DFT results

compound  space group  system  lab value  theory  remark  result
FeAs2O  Pmc21  uniaxial [100] strain of -3.6%, laterally clamped  -  r²SCAN+D3(BJ)  doubtful: two programs disagree under rVV10  elastic strain energy 11.85 meV atom⁻¹
Na2Pb2S3  C2/m  +1.5% [001] uniaxial strain  -  PBEsol  -  volume per atom 28.5 Å^3/atom
Sr3Bi2Se6  R-3m  -  -  vdW-DF-cx  -  m_e* 0.24 m_e
SrHfIr2Al  I-4m2  -  -  PBEsol  -  room-temperature resistivity 23.4 micro-ohm cm
ZnCu2SnTe3Se  Cm  -  -  HSEsol  doubtful  theoretical bandgap 0.57 eV
ZrS3  P21/m  uniaxial [010] strain of +3%, laterally clamped  -  PET-OMat-S+D3(BJ) (machine-learned potential)  -  lowest Γ-point phonon frequency excluding acoustic modes (imaginary reported as negative) 71.81 cm-1
TaNi2In  Fm-3m  -  -  r²SCAN+rVV10  -  volume per atom 14.2 Å^3/atom
NaBeN  Cmce  -  -  r2SCAN  doubtful  hole effective mass m_h* harmonically averaged over directions 2.133 m_e
Ca2ZrTiN4  P4mm  -  -  LDA  -  hole effective mass m_h* harmonically averaged over directions 0.477 m_e
In2SnSe4  C2/m  -  -  PET-OMAD-S (machine-learned potential)  -  lowest Γ-point phonon frequency excluding acoustic modes (imaginary reported as negative) 52.88 cm-1
ordered BeTe0.5S0.5  P2/m  -  -  PBEsol+D3(BJ)  -  heat of formation -0.59 eV atom⁻¹
CaMg2Bi2  P-3m1  -  volume = 29.57 Å³/atom (173 K, diffraction)  PBEsol  -  volume per atom 29.5 Å^3/atom
TaNbNi  Ima2  -  -  HSE06  -  heat of formation -0.17 eV atom⁻¹
Cd3Hg2Se4Te  Cm  -  -  PBEsol  -  heat of formation -0.39 eV atom⁻¹
Cs2KCo3Se6  C2/m  -1.2% biaxial strain in the (100) plane  -  HSE06  -  maximum distance from Se to its first-shell neighbors 2.488 Å; lattice strain perpendicular to the (100) planes 0.983 %
RbCdAs  P4/nmm  -  -  r2SCAN  -  volume per atom 29.6 Å^3/atom